Calculated properties

When Ir (Fm-3m) is measured, the shear modulus is 214 GPa, the Young's modulus is 530 GPa (fcc, approximate), the C11 is 580 GPa (single crystal, 300 K) and the C12 is 242 GPa (single crystal, 300 K). Within optB88-vdW, face-centered cubic iridium is found to have a D(E) averaged from about 0.2 eV below to about 0.2 eV above EF of 0.941 states/eV per atom, an average electron speed at the Fermi level of 7.806 10⁵ m/s, a Hill shear modulus of 222.4 GPa, an isotropic Young's modulus in the Voigt–Reuss–Hill (VRH) scheme of 551.0 GPa, a second-order elastic constant C11 of 589.3 GPa and a second-order elastic constant C12 of 232.9 GPa.